* orthorhombic Si2H2S3 (Pnma): HSE06+D3 calculated minimum direct energy gap 4.57 eV, crystallographic density Dx 2.05 g/cc, formation energy with respect to competing phases 29 meV/atom
* monoclinic Zr2Ni2Cu5 (C2/m): r2SCAN meta-GGA crystallographic density Dx 8.51 g/cc, formation energy with respect to competing phases 4 meV/atom, cohesive energy 4.71 eV per atom, electronic DOS g(EF) 0.59 per eV per atom
* Na3Mg2NbO6 (Fddd): G0W0 from r2SCAN (with r2SCAN's spin-orbit coupling added) calculated lowest direct energy gap at the G0W0 level including spin–orbit interaction 6.39 eV, calculated direct QP gap minus fundamental QP gap (G_0W_0, SOC included) 0.00 eV
* LiFeO2 (P63mc), (10-13) surface: r2SCAN meta-GGA (remark: perhaps lowered by a distortion) surface energy per unit area 1.10 J/m^2
* trigonal MgZnS2 (P3m1): HSE06 hybrid DFT mean atomic volume 19.5 Å^3/atom
* cubic BeAl2O4 (Fd-3m): HSE06 hybrid DFT calculated minimum direct energy gap 8.70 eV [experimental value: BeAl2O4 (chrysoberyl, Pnma): band gap = 9.0 eV (single crystal)]
* tetragonal Sr4PdO5 (I4/m): r2SCAN meta-GGA calculated band-gap energy 1.05 eV
* hexagonal TaRe2C2 (P6_3/mmc): r2SCAN meta-GGA calculated band-gap energy 0.00 eV
* triclinic Cs2Ir5O10 (P-1): r2SCAN meta-GGA bulk elastic modulus 71 GPa
* cubic Cu3Cd2Ge (P4_132): revTPSS formation energy -0.04 eV per atom
* monoclinic LiAg3Ti2O6 (C2/m): r2SCAN meta-GGA crystallographic density Dx 5.94 g/cc, formation energy with respect to competing phases -46 meV/atom, cohesive energy 5.12 eV per atom
* monoclinic KBi3O5 (Pc): r2SCAN meta-GGA crystallographic density Dx 7.38 g/cc, formation energy with respect to competing phases 74 meV/atom, cohesive energy 3.75 eV per atom
* orthorhombic BiSbS3(201) slab (Pnma): r2SCAN+rVV10 surface energy per unit area 0.34 J/m^2
* rhombohedral Ir4Zn2GaSi (R-3m): r2SCAN meta-GGA calculated band-gap energy 0.00 eV
* ScPd7 (Cmmm), (100) surface: r2SCAN meta-GGA surface energy per unit area 1.59 J/m^2
* orthorhombic CuMnS2(001) slab (Pna2_1): r2SCAN meta-GGA surface energy per unit area 0.55 J/m^2
* monoclinic TaV3Te2 (C2/m): a learned potential, on slabs that it relaxed and DFT didn't area-weighted surface energy of the Wulff shape (MLIP-relaxed slabs, no DFT relaxation) 0.97 J/m^2, Wulff area fraction of the main facet family from slabs relaxed with a machine-learning potential but not with DFT 40 %, flatness of the Wulff construction from slabs optimized with a machine-learned interatomic potential and not with DFT 1.45, elongation of the Wulff polyhedron based on surface slabs relaxed by a machine-learned force field instead of DFT 1.17, Wulff shape sphericity (MLIP-relaxed slabs, no DFT relaxation) 0.85
* TaNbO4 (P21), (210) surface: r2SCAN meta-GGA (remark: may be polar) surface energy per unit area 1.31 J/m^2
* anatase-type ZrO2: HSE06 hybrid DFT calculated minimum direct energy gap 5.78 eV [experimental value: ZrO2 (monoclinic, P21/c): smallest direct gap = 5.3 eV (electron energy loss spectroscopy)]
* trigonal BiScTeO6 (P-31c): r2SCAN meta-GGA magnetic moment 0.00 μB per atom
* tetragonal TaW4 (I4/m): r2SCAN meta-GGA average vacancy-set energy 4.28 eV
* YTiGe (P4/nmm): r2SCAN meta-GGA largest site-resolved magnetic moment 0.74 μ_B, magnetization 0.09 T, spin polarization ratio at the Fermi energy (absolute value) 35 %, energy change from FM to the most stable non-FM ordering 37 meV per magnetic atom
* tetragonal LiBaAgSnS4(100) slab (I-4): r2SCAN+rVV10 VBM depth below vacuum 5.90 eV
* tetragonal Ni3Al2Ge(001) slab (P4/mmm), spin-paired calculation: r2SCAN meta-GGA surface energy per unit area 1.17 J/m^2